DFT results

Ba4PbBiO8 (C2/m)
functional: r²SCAN
net moment: 0.0 μB per atom

CsAuS (Pnma)
functional: HSEsol
net moment: 0.0 μB per atom

Sr2NiTaO6 (R-3)
functional: r2SCAN+U
net moment: 0.1 μB per atom

CsNbF6 (R-3)
functional: PBE0
net moment: 0.0 μB per atom

Li4CaMgO4 (P-3m1)
functional: r²SCAN
net moment: 0.0 μB per atom

BiOsO4 (Cmcm)
functional: r²SCAN
net moment: 0.0 μB per atom

Li2MnF4 (Fd-3m)
functional: PBE
net moment: 0.0 μB per atom

sodium ferrite (NaFeO2) (I-42d)
functional: r²SCAN
net moment: 0.0 μB per atom
experiment: NaFeO2 (R-3m): saturation moment per atom 1.25 μB (in a saturating field, pulsed-field magnetization to 25 T)